Computed values

crystal & symmetry & system & theory & remark & electron work function [eV] & lab value \\
\hline
Mo4S3Te5 & - & As substituting for Te (site 2 of 5) in a sheet, 20% As & DFT-PBE & doubtful & 4.97 & - \\
monoclinic IrPtSi₂(010) surface & P2₁/m & 7.1 Å thick film & DFT (LDA) & - & 4.96 & - \\
C40 NbSi₂(0001) surface & P6₄22 & 6.6 Å thick film & DFT (r2SCAN) & - & 4.08 & NbSi2 (P6222): work function 4.34 eV \\
Nb(111) surface & - & 8.5 Å thick film & DFT (r2SCAN) & - & 3.72 & work function 4.08 eV ((111) face) \\
rhombohedral CoPt(112̄0) surface & R3̄m & 8.0 Å thick film & DFT (LDA) & - & 5.25 & - \\
tetragonal NiRu(110) surface & P4/mmm & 9.0 Å thick film & DFT-PBEsol & - & 4.98 & - \\
Au & - & (111) surface slab, ~7 Å thick, outermost Au replaced by Ag & DFT-PBE & - & 4.59 & - \\
hexagonal MgBC(112̄0) surface & P6̄m2 & 8.5 Å thick film & PW91 & - & 3.40 & - \\